First-principles data

* orthorhombic PdCoFe [Pnma]: PBEsol (remark: without LO-TO splitting) highest phonon wavenumber at q = 0 (without LO–TO splitting) 257 1/cm
* rhombohedral InSc2Se [R3m]: PET-OMAD-S (machine-learned potential) (remark: without LO-TO splitting) highest phonon wavenumber at q = 0 (without LO–TO splitting) 274 1/cm
* Fe4Ti3Si [Im-3m]: MACE-MPA-0 (machine-learned potential) longitudinal sound velocity vl (polycrystalline) 7.272 km s⁻¹, polycrystalline shear wave velocity 4.178 km s⁻¹, Debye temperature from elastic wave velocities 603.7 K
* trigonal TiMgCl6 [P-3]: GW (G₀W₀@r2SCAN) computed band gap 4.12 eV
* orthorhombic MnTaSc2 [Imm2]: PET-OMat-S (machine-learned potential) (remark: without LO-TO splitting) highest phonon wavenumber at q = 0 (without LO–TO splitting) 271 1/cm
* tetragonal InRu3Ta8 [P4/mmm]: r2SCAN formation energy from the elements -0.16 eV atom⁻¹
* trigonal TiCdTeO6 [P312]: SevenNet-l3i5 (machine-learned potential) volume per atom 12.9 Å3/atom
* rhombohedral GeSnO3 [R3m]: PBEsol (remark: doubtful: two programs disagree under PBEsol) volume per atom 13.7 Å3/atom
* Pb4HgS5 [I4]: r2SCAN formation energy from the elements -0.54 eV atom⁻¹
* tetragonal Pd2PuSi2 [I4/mmm], (110) biaxial strain, ε = +2.4%: LDA+SOC net magnetic moment μ 0.00 μB/atom
* tetragonal Rb2GeBr2I2 [I4/mmm]: LDA hole eff. mass (directional harmonic avg.) 0.116 m₀
* orthorhombic Fe3Mn [Pmma]: PBEsol volume per atom 10.8 Å3/atom
* tetragonal TiCs2ClBr5 [I4mm]: HSE06 (remark: doubtful) hole eff. mass (directional harmonic avg.) 1.440 m₀
* tetragonal Ga3Co2Fe [P4/mmm]: LDA net magnetic moment μ 0.00 μB/atom
* tetragonal Fe2CrCSn [P4/mmm], (001) biaxial strain, ε = -1%: r2SCAN+SOC net magnetic moment μ 0.92 μB/atom
* trigonal Ni2PdFeMn2 [P3m1]: PET-OMat-S (machine-learned potential) C44 38.74 GPa, Poisson's ratio (Hill) 0.365, longitudinal sound velocity vl (polycrystalline) 4.519 km s⁻¹, polycrystalline shear wave velocity 2.086 km s⁻¹, Debye temperature from elastic wave velocities 300.2 K
* trigonal InWV [P3m1]: PBEsol+DMFT largest persistent d-electron local moment in the paramagnet 0.063 μB, maximum instantaneous local moment of a d shell 1.820 μB, quasiparticle mass enhancement factor m*/mb 1.190
* orthorhombic Al2Cu4NiTi [Pmmm], (010) biaxial strain, ε = +1%: SevenNet-0 (machine-learned potential) (remark: doubtful: it relaxed to a cell whose proportions differ from the given one's by over 8%) E(ε) − E(0) 1.276 meV atom⁻¹, average in-plane stress (tensile positive) 1.636 GPa
* monoclinic ordered Zr0.375Ti0.625Si [Pm]: PET-MAD-S 1.6 (machine-learned potential) formation energy from the elements -0.85 eV atom⁻¹
* rhombohedral AuNCO [R-3]: rev-vdW-DF2 computed band gap 1.79 eV
* orthorhombic copper(I) dicyanamide [Pnma], (001) biaxial strain, ε = -1%: r2SCAN (remark: doubtful) hole eff. mass (directional harmonic avg.) 2.720 m₀
* TiTe [P-6m2]: RPA@r2SCAN formation energy from the elements -0.74 eV atom⁻¹
* monoclinic ordered Cd2Ge0.5Si0.5O4 [P2/m]: LDA (remark: doubtful) hole eff. mass (directional harmonic avg.) 2.382 m₀
* orthorhombic zirconium pentatelluride [Cmcm], uniaxial strain ε = -0.75% along [001]: revPBE0 computed min. direct gap 0.534 eV [measured: unstrained ZrTe5 (orthorhombic Cmcm): band gap = 0.01 eV (single crystal, 2 K, magneto-optical transmission)]
* 4H-silicon carbide, initial space group P63mc, form 1: r2SCAN computed band gap 2.61 eV [measured: band gap = 3.27 eV (4H, 298 K)]
* cubic RhCsRb2F6 [Fm-3m]: r2SCAN volume per atom 20.8 Å3/atom
* YNi2C2 [Fddd]: PBEsol volume per atom 11.2 Å3/atom
* hexagonal CoPd3 [P63/mmc]: r2SCAN volume per atom 14.2 Å3/atom
* orthorhombic TiIn2N3 [Cmmm]: r2SCAN-L average DOS within approximately ±0.4 eV of the Fermi level 0.378 states/eV per atom
* rhombohedral ordered NaMg0.5Hg0.5F3 [R3], 50% unlike-species pairs, R3 ordering: HSE06 density 4.786 g/cm³, mean NN distance 2.069 Å, unit-cell parameter a 5.657 Å, c 28.91 Å
* trigonal Cu2ThSb2 [P-3m1], (0001) biaxial strain, ε∥ = +2.25%, ε⊥ = 0: r2SCAN mean NN distance 2.750 Å, smallest first-neighbour distance of thorium 3.239 Å, longest center-to-vertex distance in the Th coordination polyhedron 3.430 Å
* hexagonal SnSSe [P63mc], (0001) biaxial strain, ε = +3%: LDA E(ε) − E(0) 17.04 meV atom⁻¹, average in-plane stress (tensile positive) 3.728 GPa